Simulation summary

cubic K6Bi2SC4O16 [Fd-3, No. 203]; MACE-MPA-0 (machine-learned potential) (remark: without LO-TO splitting); highest-frequency Γ mode without LO–TO splitting 1295 cm-1
tetragonal LiBSe2 [I-42d, No. 122]; GGA-PBEsol; hole conductivity effective mass (directional harmonic mean) 0.362 m_0; arithmetic mean of the Voigt and Reuss shear moduli 27.72 GPa; Hill-averaged Young's modulus 71.70 GPa; elastic modulus C11 106.2 GPa; elastic modulus C12 27.58 GPa
rhombohedral LaY3Hf4O14 [R-3m, No. 166], -1% biaxial strain in the (0001) plane; vdW-DF2; calculated band-gap energy 3.72 eV
rhombohedral La5Y3Sb8 [R-3m, No. 166]; BLYP (remark: doubtful: it includes the strain energy of another functional's geometry); formation energy from the elements -1.26 eV atom⁻¹
trigonal chromium sulfide chloride [P3m1, No. 156], at 2 GPa; HSE06+BSE; binding energy of the first direct exciton 0.959 eV; lowest bright exciton energy 2.685 eV
hexagonal dipotassium disulfide [P63/mmc, No. 194], started as wurtzite; optB88-vdW; volume 40.1 Å³/atom
monoclinic Ga2Al3P5 [Cm, No. 8], -1.5% uniaxial strain along [100]; rSCAN; calculated lowest direct band-gap energy E_dir 2.481 eV
triclinic CdGa2S2Se2 [P1, No. 1]; GGA-PBEsol; effective mass of electrons 0.17 m_0
monoclinic Fr4NaAg3S4 [C2/m, No. 12], at 4 GPa; r²SCAN; effective mass of electrons 0.40 m_0
tetragonal FeCo2Al4 [I4/mmm, No. 139]; WC (remark: doubtful: it includes the strain energy of another functional's geometry); formation energy from the elements -0.44 eV atom⁻¹
orthorhombic Pd3Cd4 [Immm, No. 71]; GGA-PBEsol; volume 17.1 Å³/atom
orthorhombic RbHg2AlTe4 [I222, No. 23]; rSCAN; hole conductivity effective mass (directional harmonic mean) 0.972 m_0
Ag [Fm-3m]; MS-PBEl; calculated band-gap energy 0.00 eV; vs measured: band gap = 0 eV (a metal, no gap)
Heusler MnNi2Sb, +2% uniaxial strain along [001]; GGA-PBEsol; mean density of states in a window of roughly ±0.2 eV centred on EF 0.547 states/eV per atom; average vF 4.532 10⁵ m/s; spin polarisation near the Fermi level -9.87 %; largest on-site spin moment 3.485 Bohr magnetons; E(ε) − E(0) -0.279 meV atom⁻¹; σ_uniaxial (tensile > 0) -0.073 GPa
trigonal In2NP [P3m1, No. 156], P3m1 order with 38% unlike pairs; vdW-DF3-opt2 (remark: doubtful: it includes the strain energy of another functional's geometry); formation energy from the elements 0.05 eV atom⁻¹
monoclinic SrCaS4 [C2/m, No. 12]; r²SCAN; calculated lowest direct band-gap energy E_dir 0.709 eV